DFT results

SevenNet-l3i5 (machine-learned potential) predicts that VWTi2O8 (No. 47) (remark: doubtful: it relaxed to a cell whose proportions differ from the given one's by over 8%) has a mean atomic volume of 11 Å³ per atom.
DFT-PBE predicts that ZrHf2TiS8 (C222) (+1% uniaxial strain along [001]) has a mean atomic volume of 23 Å³ per atom.
Measurements on CO2 (Pa-3) find a volume of 14.82 Å³/atom (150 K, diffraction). PBE+D3(BJ) predicts that CO2 (carbon dioxide) (No. 180) has a mean atomic volume of 8 Å³ per atom.
r2SCAN+D3(BJ) predicts that SnMoS3Se (No. 156) has a mean atomic volume of 21 Å³ per atom.
In the lab, PbHfO3 (Pbam) shows a volume of 14.12 Å³/atom (diffraction). DFT-PBE predicts that cubic lead hafnate (No. 221) has a mean atomic volume of 14 Å³ per atom.
PBE+D3(BJ) predicts that P2Se3 (diphosphorus triselenide) (No. 14) (+2.4% [100] uniaxial strain) has a mean atomic volume of 25 Å³ per atom.
PW91 gives InGaS2 (No. 123) a mean atomic volume of 21 Å³ per atom.
MACE-MPA-0 (machine-learned potential) gives Mg6SnZnSe8 (C2/m) (-1% biaxial strain in the (001) plane) a mean atomic volume of 21 Å³ per atom.
In the lab, La2O3 (Ia-3) shows a volume of 18.62 Å³/atom (diffraction). RPBE gives hexagonal La2O3 (P-3m1) a mean atomic volume of 17 Å³ per atom.
Measurements on KNaSe (Pnma) find a volume of 28.00 Å³/atom (diffraction). DFT-r2SCAN predicts that KNaSe (F-43m) has a mean atomic volume of 32 Å³ per atom.
optB88-vdW predicts that TiMo2ReS8 (No. 44) has a mean atomic volume of 18 Å³ per atom.
DFT-PBE gives TaW2 (No. 69) ((001) biaxial strain, ε = -2.4%) a mean atomic volume of 16 Å³ per atom.
MACE-MPA-0 (machine-learned potential) gives CdZn4S4Se (No. 160) a mean atomic volume of 22 Å³ per atom.
DFT-PBEsol predicts that La2ScAlO6 (No. 123) (pressurized to 5 GPa) has a mean atomic volume of 12 Å³ per atom.
DFT-PBE predicts that SnSi2C3 (No. 156) ((0001) biaxial strain, ε = -2%) has a mean atomic volume of 12 Å³ per atom.
Experimentally, Pt5Se4 (P21/c) has a volume of 18.35 Å³/atom (diffraction). DFT-PBEsol predicts that Pt5Se4 (P21/c) has a mean atomic volume of 18 Å³ per atom.
DFT-PBE gives Pb7S2Se5 (No. 12) a mean atomic volume of 30 Å³ per atom.
In the lab, unstrained ZrOS (P213) shows a volume of 15.40 Å³/atom (diffraction). PET-MAD-S 1.6 (machine-learned potential) gives cubic zirconium oxysulfide (-0.75% [111] uniaxial strain) a mean atomic volume of 16 Å³ per atom.
DFT-r2SCAN gives Ga2NSb (No. 156) a mean atomic volume of 19 Å³ per atom.
DFT-r2SCAN predicts that MgCdZnTe3 (No. 156) has a mean atomic volume of 33 Å³ per atom.
DFT-PBE predicts that GaAlPSb (No. 160) has a mean atomic volume of 25 Å³ per atom.
DFT (LDA) gives Cd5Hg3S7Se (No. 160) (+3% [0001] uniaxial strain) a mean atomic volume of 25 Å³ per atom.
PET-OMAD-S (machine-learned potential) gives LaRhGe3 (I4mm) (-1% biaxial strain in the (001) plane) a mean atomic volume of 19 Å³ per atom.
PET-MAD-S 1.6 (machine-learned potential) predicts that HgSnN2 (No. 160) (-2.4% [11-20] uniaxial strain) has a mean atomic volume of 16 Å³ per atom.
DFT-PBE predicts that Cd2SnSiO6 (No. 146) has a mean atomic volume of 12 Å³ per atom.
DFT-r2SCAN predicts that PdAuAg6 (No. 123) (-2% [001] uniaxial strain) has a mean atomic volume of 17 Å³ per atom.
DFT (LDA) predicts that CsKCrF6 (No. 216) has a mean atomic volume of 16 Å³ per atom.
PET-OMat-S (machine-learned potential) predicts that W5Mo2N7 (No. 187) has a mean atomic volume of 10 Å³ per atom.
rVV10 predicts that SnGe3Se2Te2 (No. 6) has a mean atomic volume of 28 Å³ per atom.
DFT-PBE gives ScInGaAlO6 (No. 146) ((0001) biaxial strain, ε = +1.5%) a mean atomic volume of 11 Å³ per atom.
EAM (force field) gives NiAg (No. 166) a mean atomic volume of 15 Å³ per atom.
DFT-r2SCAN predicts that In4BP5 (Cm) (-1% biaxial strain in the (001) plane) has a mean atomic volume of 22 Å³ per atom.